DFT results

SnCoF6 (I4/m), spin-paired calculation
functional: PBEsol
V/N: 14.4 Å^3/atom
measured: SnCoF6 (R-3): volume = 13.65 Å³/atom (diffraction)

Ta2HfTe6 (C2/m), external pressure of 2 GPa
functional: r2SCAN+D3(BJ)
V/N: 26.5 Å^3/atom

B2PN (I-42d)
functional: GFN1-xTB (tight binding)
V/N: 8.7 Å^3/atom

6H-Ta2Ba4O9 (P6_3/m), uniaxially strained by -2.4% along [1-100]
functional: PBEsol
V/N: 17.2 Å^3/atom
measured: unstrained Ta2Ba4O9 (P63/m): volume = 17.83 Å³/atom (diffraction)

InAs (P63/mmc)
functional: PBEsol
V/N: 22.9 Å^3/atom
measured: InAs (F-43m): volume = 27.79 Å³/atom (diffraction)

cubic TiS2 (Fd-3m), -2% biaxial strain in the (110) plane
functional: LDA
V/N: 17.5 Å^3/atom
measured: unstrained TiS2 (C2/m): volume = 39.12 Å³/atom (diffraction)

Fe13Ga3 (Amm2), at 10 GPa
functional: PBEsol
V/N: 10.8 Å^3/atom

AgC2N3 (Pnma)
functional: r2SCAN
V/N: 14.5 Å^3/atom
measured: volume = 14.53 Å³/atom (diffraction)

Sn9Si2C (P3m1), -2.4% uniaxial strain along [1-100]
functional: PBEsol
V/N: 28.5 Å^3/atom

C5FeO5 (C2/c), external pressure of 4 GPa
functional: HSE06+D3
V/N: 12.9 Å^3/atom
measured: C5FeO5 (C2/c) at ambient pressure: volume = 16.01 Å³/atom (diffraction)

NiMnZr8 (C2/m)
functional: PBEsol
V/N: 19.6 Å^3/atom

LaRbO2 (R-3m)
functional: CHGNet 0.3.0 (machine-learned potential)
V/N: 20.3 Å^3/atom
measured: volume = 19.82 Å³/atom (diffraction)

BiAgSrBa (F-43m), biaxially strained by -1% in the (111) plane
functional: AM05
V/N: 33.7 Å^3/atom

CuFeBr2I2 (C2)
functional: PBEsol
V/N: 31.5 Å^3/atom

In8N4P2SbAs (Cm)
functional: PET-OMat-S (machine-learned potential)
V/N: 22.1 Å^3/atom

Au9AgIn2 (I4/mmm), I4/mmm order with 67% unlike pairs
functional: SevenNet-0 (machine-learned potential)
V/N: 18.7 Å^3/atom

Rh4MnZr5 (P4/mmm)
functional: r2SCAN+rVV10
V/N: 17.2 Å^3/atom

ScP (P-6m2), -1.5% uniaxial strain along [11-20]
functional: PBEsol
V/N: 18.8 Å^3/atom
measured: unstrained ScP (Fm-3m): volume = 18.74 Å³/atom (diffraction)

AlCd4Hf5 (P4/mmm)
functional: HSE06
V/N: 20.6 Å^3/atom

LuYLi2S4 (I-4m2)
functional: r2SCAN
V/N: 20.0 Å^3/atom

CuPd3Co4 (Immm)
functional: PBEsol
V/N: 12.3 Å^3/atom

Ag2BiAsSe4 (Imma)
functional: N12
V/N: 22.7 Å^3/atom

Zn2LaSrSi2 (P-3m1), biaxially strained by +0.75% in the (0001) plane
functional: r2SCAN
V/N: 23.4 Å^3/atom

Ba2HFBr2 (P-4m2)
functional: PET-MAD-S 1.6 (machine-learned potential)
V/N: 25.4 Å^3/atom